Ba3HoRu2O9 (P63/mmc): theory against experiment

Volume: calculated: r²SCAN 14.51 Å³/atom | lab: 14.50 Å³/atom (diffraction)